Simulation summary

hcp Co (P6$_3$/mmc) by DFT (PBEsol) → magnetic moment 1.6 μB per atom; vs expt.: saturation moment per atom 1.7 μB (hcp)
Zr$_2$Ni (101) (I4/mcm), 6.0 Å film by r2SCAN meta-GGA → work function φ 3.6 eV
HfTaNbC3 (I4mm), Mo substituting for Nb, 1 in 5 by r2SCAN meta-GGA → substitution energy 1.6 eV
Mo$_5$As$_4$ (I4/m) by r2SCAN meta-GGA → unit-cell edge length a 9.628 Å, c-axis length 3.294 Å; vs expt.: a = 9.595, c = 3.284 Å (powder, X-ray diffraction)
Ga$_3$Al$_3$P$_5$As (Pmm2) by PBE+D3 → theoretical widest gap in the density of states around E$_F$ 1.444 eV, theoretical E$_{gap}$ (HOMO-LUMO) 1.444 eV
ordered Ge$_{0.25}$Si$_{0.75}$O$_2$ (P2/m), point defect $\mathrm{V_{Si}}^{×}$ (site 2 of 2), 48-atom cell by DFT (PBE) (remark: doubtful: the moment doesn't fit the electron count, so bands are partly filled on this k-mesh) → net magnetic moment of the simulation cell (spin only) 3.02 μB, highest spin moment of any atom 0.316 μB
PtCu$_2$ (11-20) (P-3m1), 5.4 Å film by DFT (PBEsol) → DOS near E$_F$ (about ±0.2 eV) 0.417 states/eV per atom
WMoSe4 (P-6m2), neutral Se-on-Mo antisite, 24-atom cell, from the pure elements by PET-OMat-S+D3(BJ) (machine-learned potential) → formation enthalpy 4.5 eV
In6Se5S (Cm), sheet, 1 layer by r2SCAN+D3(BJ) → nearest-neighbor distance averaged over all atoms 2.614 Å, out-of-plane distance between the outermost atoms 5.383 Å, unit-cell edge length a 3.991 Å, lattice constant b 20.72 Å
ordered Ga$_{0.75}$In$_{0.25}$N (010) (Cm), 8.3 Å film by DFT (PBE) → conduction band minimum below the vacuum level 4.5 eV
In$_2$AlP$_2$Sb (010) (Imm2), 8.6 Å film by r2SCAN+D4 → conduction band minimum below the vacuum level 4.0 eV
rock-salt NbC (001), 11.2 Å film by DFT (PBEsol) → work function φ 3.7 eV; vs expt.: NbC (Fm-3m): work function 4.02 eV (298 K)
B2 KBr by PBE0 → theoretical band gap E$_g$ 6.1 eV; vs expt.: KBr (Fm-3m): band gap 7.6 eV
GeSi$_2$N$_4$ (P2$_1$/m) by HSE06@PBE → theoretical minimum vertical band gap 5.154 eV
TiTaSiGe (Pmmn), (100) surface, 7.2 Å film by DFT (PBE) → surface energy 1.7 J/m2
TaPO5 (P4/nmm) by MACE-MPA-0 (machine-learned potential) → E$_{form}$ -2.8 eV per atom
TaPbS$_2$ (P6$_3$/mmc), point defect $\mathrm{O_{S}}$, 25% O by r2SCAN+rVV10 → DOS near E$_F$ (about ±0.4 eV) 0.302 states/eV per atom
AlB$_2$ (11-20) (P6/mmm), 6.0 Å film by DFT (PBEsol) → work function φ 4.9 eV
Ru$_4$Al$_3$Ge (Im-3m) by DFT (PBEsol) → DOS near E$_F$ (about ±0.4 eV) 0.605 states/eV per atom
TaWSi$_4$ (Cmmm), point defect $\mathrm{Ta_{W}}^{×}$, 36-atom cell by r2SCAN meta-GGA → DOS near E$_F$ (about ±0.4 eV) 0.227 states/eV per atom
NbWMo$_2$S$_8$ (P1), point defect $\mathrm{V_{S}}^{×}$ (site 6 of 8), 24-atom cell by r2SCAN+rVV10 → DOS near E$_F$ (about ±0.4 eV) 0.229 states/eV per atom
InAlZnO$_4$ (R3m) by HSEsol → theoretical minimum vertical band gap 3.369 eV
L12 TiCo$_3$ (111) (Pm-3m), 4.1 Å film by DFT (PBEsol) (remark: doubtful) → DOS near E$_F$ (about ±0.2 eV) 1.217 states/eV per atom, spin polarization near E$_F$ -48.06 %, highest spin moment of any atom 1.187 μB
In$_2$CO (11-20) (R3m), 7.4 Å film by WC (remark: doubtful: the gap is so narrow that the bands may be crossed or inverted) → theoretical minimum vertical band gap 0.255 eV
TaNb$_5$N$_6$ (10-10) (P-62m), 8.9 Å film by MACE-MPA-0 (machine-learned potential) → surface energy 2.4 J/m2
Sr2MgB2S6 (C2/m), (100) surface, 9.7 Å film by HSE06@PBE → theoretical minimum vertical band gap 2.713 eV
α-SrSi$_2$ (001), 6.5 Å film by PET-OMAD-S+D3(BJ) (machine-learned potential) → surface energy 1.2 J/m2
LiFeI4 (C2/m) by rev-vdW-DF2 → magnetic moment 0.7 μB per atom
Ga4AlIn3O12 (R3) by DFT (PBE) (remark: doubtful) → hole effective mass m$_h$* harmonically averaged over directions 2.368 mₑ
Li3InGa (R3m), (11-20) surface, 9.0 Å film by DFT (PBEsol) → DOS near E$_F$ (about ±0.2 eV) 0.310 states/eV per atom
TaSiAs (100) (P4/nmm), 3.5 Å film by DFT (PBEsol) → surface energy 1.8 J/m2
GaTe, neutral Te vacancy in a sheet, 36-atom cell by DFT (PBE) (remark: doubtful) → ionization energy 5.0 eV